DFT results

Zn$_{2}$SSe in #160, at 3 GPa
functional: MACE-MPA-0+D3(BJ) (machine-learned potential)
volume per atom: 20.3 A^3/atom

BN in #42, -0.75% biaxial strain in the (010) plane
functional: DFT (LDA)
E$_{strained}$ − E$_{unstrained}$: 3.480 meV atom⁻¹
average in-plane normal stress (+ tensile, − compressive): -8.564 GPa

InSe in P63/mmc
functional: PET-OMat-S (machine-learned potential)
volume per atom: 26.6 A^3/atom

In$_{2}$Ga$_{3}$AlP$_{6}$ in #156
functional: GFN1-xTB (tight binding)
minimum optical phonon frequency ω$_{min}$ at the Γ point (imaginary modes negative): 37.09 cm-1

GaB2P3 in Cmc21, +2.4% biaxial strain in the (100) plane
functional: HSE06@PBE
calculated bandgap energy: 0.77 eV

Cs$_{4}$NiAs$_{2}$Cl$_{12}$ in #166
functional: SevenNet-0 (machine-learned potential)
remark: without LO-TO splitting
highest phonon wavenumber at q = 0 (without LO–TO splitting): 285 cm-1

MoReTe4 in P-6m2
functional: rev-vdW-DF2
formation enthalpy: -0.01 eV per atom

CdHF in #216
functional: GW (G₀W₀@PBE)
calculated min. direct gap: 3.418 eV

Al$_{3}$Ge in #194
functional: DFT (PBE)
minimum optical phonon frequency ω$_{min}$ at the Γ point (imaginary modes negative): 60.94 cm-1

Cu$_{2}$CoMnO$_{4}$ in #119, +1% biaxial strain in the (001) plane
functional: LDA+U
largest single-site spin moment (m$_{max}$): 3.958 Bohr magnetons

Al$_{2}$PAs in #156, -2% uniaxial strain along [0001]
functional: GFN1-xTB (tight binding)
E$_{strained}$ − E$_{unstrained}$: 3.342 meV atom⁻¹
uniaxial stress (tension positive): -2.491 GPa

Sc$_{5}$Al$_{2}$N$_{7}$ in #12
functional: DFT (PBEsol)
formation enthalpy: -1.80 eV per atom

AlN, -2.4% uniaxial strain along [11-20]
functional: PBE+D3(BJ)
reciprocal of the direction-averaged inverse hole effective mass: 0.689 m_e
E$_{strained}$ − E$_{unstrained}$: 6.067 meV atom⁻¹
uniaxial stress (tension positive): -7.901 GPa

Ta$_{2}$W$_{2}$Se$_{7}$Te in #1, +2.4% uniaxial strain along [001]
functional: r2SCAN+D3(BJ)
lattice parameter a: 3.388 Å
b-axis length: 6.021 Å
c: 13.51 Å
D$_{calc}$: 8.784 g/cm³
average distance from each atom to its closest neighbor: 2.574 Å
shortest bond length from Se to its first coordination sphere: 2.545 Å

Sb$_{4}$Te$_{2}$Se in #166
functional: DFT (PBE)
volume per atom: 32.3 A^3/atom

CdAl$_{2}$Se$_{4}$ in #227
functional: DFT (PBE)
remark: without LO-TO splitting
highest phonon wavenumber at q = 0 (without LO–TO splitting): 354 cm-1

Hf2SSeTe2 in C2/m, monoclinic
functional: SevenNet-0 (machine-learned potential)
VRH shear modulus G: 12.30 GPa
aggregate Young's modulus Y (VRH): 32.10 GPa
Poisson's ratio (Voigt–Reuss–Hill average): 0.305
longitudinal wave speed c$_{L}$ in a polycrystal: 2.478 km/s
S-wave velocity of the polycrystalline material: 1.313 km/s
Debye temperature derived from elastic moduli: 143.8 K

GeSe, two-dimensional crystal
functional: hybrid DFT (HSE06)
calculated min. direct gap: 1.253 eV

YGaN2 in P4/mmm
functional: DFT (PBE)
bulk modulus B: 153 GPa

HfSi2C2Sn in Imm2, on the lattice of GeSi2C2Sn
functional: DFT (PBEsol)
N(E) within ~0.2 eV of E$_{F}$: 0.243 states/eV per atom

1T-SnSe2 in P-3m1, +2.4% biaxial strain in the (0001) plane
functional: PBE+D3(BJ)
volume per atom: 25.9 A^3/atom
measured: unstrained SnSe2 (P-3m1): volume 25.64 Å³/atom (diffraction)

KCl
functional: DFT (PBE)
formation enthalpy: -2.03 eV per atom
measured: formation enthalpy -435.9 kJ/mol (sylvite, 298 K)

SnCdO$_{2}$ in #11
functional: PBE0@PBE
calculated bandgap energy: 1.73 eV

SmPtSi3 in I4mm
functional: DFT (PBE)
calculated bandgap energy: 0.00 eV

SnZrO3 in Pm-3m, started as Pmmm
functional: SevenNet-l3i5 (machine-learned potential)
formation enthalpy: -2.26 eV per atom

RuFe in Cmmm, at 4 GPa
functional: PET-OMat-S (machine-learned potential)
volume per atom: 12.9 A^3/atom

CuZn3Sn2 in Pmm2
functional: PBE+SOC
N(E) within ~0.2 eV of E$_{F}$: 0.317 states/eV per atom

GeSi$_{3}$ in #156
functional: PET-OMat-S (machine-learned potential)
remark: without LO-TO splitting
highest phonon wavenumber at q = 0 (without LO–TO splitting): 483 cm-1
measured: Si0.75Ge0.25 (diamond-type random alloy, Fd-3m): highest zone-centre phonon 502 cm⁻¹ (film, 300 K, Raman scattering)

HfTiGe2 in P21/m
functional: DFT (PBEsol)
volume per atom: 16.8 A^3/atom

HfTiSi$_{2}$ in #11, +2% uniaxial strain along [010]
functional: DFT (PBE)
volume per atom: 16.2 A^3/atom

Ge$_{5}$Si$_{3}$ in #156, -1.2% uniaxial strain along [0001]
functional: DFT (r2SCAN)
E$_{strained}$ − E$_{unstrained}$: 1.879 meV atom⁻¹
uniaxial stress (tension positive): -2.244 GPa

GaP
functional: DFT (LDA)
remark: without LO-TO splitting
highest phonon wavenumber at q = 0 (without LO–TO splitting): 368 cm-1
measured: highest zone-centre phonon 364.2 cm⁻¹ (far-infrared ellipsometry)